Calculated properties

SbTaO$_4$ (space group Pnna), W-on-Ta substitution, 1 in 8; DD-r2SCANH; computed widest gap near the Fermi level 2.060 eV; computed gap between filled and empty levels 1.752 eV; net spin moment of the cell 1 μB; largest spin moment on one atom 0.476 μB [experiment: undoped SbTaO4 (phase not stated): band gap 3.7 eV (powder)]
ScBiO3 (space group R-3), neutral Bi-on-Sc antisite, 30-atom cell; DFT (PBEsol); computed widest gap near the Fermi level 2.386 eV; computed gap between filled and empty levels 2.386 eV
Ag2ZnSiO4 (space group Pc), As substituting for Zn, 1 in 4; r2SCAN+SOC; computed widest gap near the Fermi level 1.080 eV; computed gap between filled and empty levels 0.000 eV
wurtzite magnesium telluride (space group P6$_3$mc), Ru-on-Mg substitution, 1 in 18; DD-PBE0; computed widest gap near the Fermi level 1.621 eV; computed gap between filled and empty levels 1.621 eV; net spin moment of the cell 2 μB; largest spin moment on one atom 1.447 μB [experiment: undoped MgTe (β, wurtzite, P63mc): band gap 3.49 eV (direct)]
MgCN$_2$ (magnesium cyanamide) (space group R-3m), Pb-on-Mg substitution, 12.5% Pb; HSE06 hybrid DFT; computed widest gap near the Fermi level 3.818 eV; computed gap between filled and empty levels 3.818 eV
LaZrSbO$_6$ (space group P312), N-on-O substitution, 5.56% N; DFT (PBEsol) (remark: doubtful); computed widest gap near the Fermi level 1.779 eV
akimotoite (magnesium metasilicate) (space group R-3), Br-on-O substitution, 4.17% Br; DD-PBE0; computed widest gap near the Fermi level 4.352 eV; computed gap between filled and empty levels 3.275 eV; net spin moment of the cell 1 μB; largest spin moment on one atom 0.338 μB [experiment: undoped MgSiO3 (enstatite, Pbca): band gap 8.8 eV (300 K, normal-incidence specular reflectance)]
gamma-gallium selenide (space group R3m), W-on-Se substitution (site 1 of 2), 1 in 14; HSE06 hybrid DFT (remark: doubtful: the moment doesn't fit the electron count, so bands are partly filled on this k-mesh); computed widest gap near the Fermi level 0.921 eV; computed gap between filled and empty levels 0.000 eV; net spin moment of the cell 2.25 μB; largest spin moment on one atom 1.797 μB [experiment: undoped GaSe (R3m): band gap 2.1 eV (Photoluminescence)]
LiHSe (lithium hydrogen selenide) (space group Cc), neutral Li vacancy, 72-atom cell; HSE06 hybrid DFT (remark: doubtful: the k-mesh, or the interpolation on it, may be too coarse); computed widest gap near the Fermi level 3.509 eV
Sc$_4$In$_3$N$_7$ (space group Immm), neutral Sc vacancy (site 1 of 2), 28-atom cell; DFT (PBEsol); computed widest gap near the Fermi level 1.863 eV; computed gap between filled and empty levels 0.000 eV
Mg2Cd3HgTe6 (space group P-4m2), Be substituting for Mg, 1 in 8; DD-r2SCANH; computed widest gap near the Fermi level 1.849 eV; computed gap between filled and empty levels 1.849 eV
ordered Ga$_{0.875}$Al$_{0.125}$As (space group Cm); r2SCAN meta-GGA; computed widest gap near the Fermi level 1.058 eV; computed gap between filled and empty levels 1.058 eV
In$_2$Al$_3$P$_4$Sb (space group Cm), neutral native P interstitial, 30-atom cell; DD-RSH-CAM (remark: doubtful); computed widest gap near the Fermi level 0.811 eV
BaScCuSe3 (space group Cmcm), Pb substituting for Cu, 25% Pb; WC; computed widest gap near the Fermi level 0.690 eV; computed gap between filled and empty levels 0.000 eV
enargite-type copper thiophosphate, B-on-P substitution, 1 in 4; mTASK; computed widest gap near the Fermi level 1.798 eV; computed gap between filled and empty levels 0.000 eV
KInW$_2$O$_8$ (potassium indium tungstate) (space group P-3m1), neutral interstitial H, 36-atom cell; HSE06 hybrid DFT; computed widest gap near the Fermi level 3.768 eV; computed gap between filled and empty levels 2.415 eV; net spin moment of the cell 1 μB
HgIn4P4S (space group R3m), Ga substituting for In (site 2 of 4), 1 in 16; DD-RSH-CAM; computed widest gap near the Fermi level 1.196 eV; computed gap between filled and empty levels 1.196 eV
Y$_2$InAlN$_4$ (space group Pm), neutral N vacancy (site 4 of 4), 32-atom cell; HSEsol; computed widest gap near the Fermi level 0.897 eV; computed gap between filled and empty levels 0.528 eV; net spin moment of the cell 0.999 μB; largest spin moment on one atom 0.113 μB
K7NbAs4 (space group Pmn21), neutral K vacancy (3-fold site), 24-atom cell; DD-RSH-CAM; computed widest gap near the Fermi level 1.225 eV; net spin moment of the cell 1 μB; largest spin moment on one atom 0.198 μB [experiment: undoped K7NbAs4 (Pmn21): band gap 1.8 eV]
ordered Mg$_{0.5}$Zn$_{0.5}$S (space group I-42d), neutral S vacancy, 32-atom cell; DFT-LDA; computed widest gap near the Fermi level 2.094 eV; computed gap between filled and empty levels 2.094 eV
Cd$_4$Hg$_4$S$_5$Te$_3$ (space group Pm), neutral Hg vacancy (site 2 of 4), 32-atom cell; HSE06 hybrid DFT; computed widest gap near the Fermi level 0.274 eV; computed gap between filled and empty levels 0.000 eV
Na$_2$TiF$_6$ (sodium hexafluorotitanate) (space group P-31m), S-on-F substitution, 1 in 18; B3LYP; computed widest gap near the Fermi level 2.382 eV; computed gap between filled and empty levels 2.382 eV; net spin moment of the cell 1 μB; largest spin moment on one atom 0.666 μB
Rb2CrH5 (space group P4/mmm), neutral Rb vacancy, 32-atom cell; revM11 (remark: not the ground state); computed widest gap near the Fermi level 4.310 eV; computed gap between filled and empty levels 0.000 eV; net spin moment of the cell 11 μB; largest spin moment on one atom 3.053 μB
ordered In$_{0.625}$Al$_{0.375}$As (space group P222), neutral Al-on-In antisite defect (site 4 of 4), 32-atom cell; HSE06 hybrid DFT; computed widest gap near the Fermi level 1.272 eV; computed gap between filled and empty levels 1.272 eV